Computed values

crystal & symmetry & case & theory & result & experiment \\
\hline
Ta3N5 & Cmcm & -1.5% uniaxial strain along [001] & mTASK & theoretical smallest direct gap 2.144 eV & - \\
hexagonal LiO & P63/mmc & -1.5% uniaxial strain along [1-100] & TASK & theoretical smallest direct gap 3.675 eV & unstrained LiO (P63/mmc): optical gap = 3.0 eV (powder, 295 K, UV/Vis diffuse reflectance) \\
LuTaO4 & Cmc21 & - & hybrid DFT (HSE06) & theoretical smallest direct gap 5.349 eV & - \\
delafossite CuGaO$_2$ & - & under +3.38% shear between [1$\bar{1}$00] and [0001] & hybrid DFT (HSE06) & theoretical smallest direct gap 3.789 eV; energy relative to the unstrained cell 1.111 meV/atom; shear stress 0.933 GPa & unstrained CuGaO2 (Pna21): band gap = 1.47 eV (powder, diffuse reflectance absorption edge) \\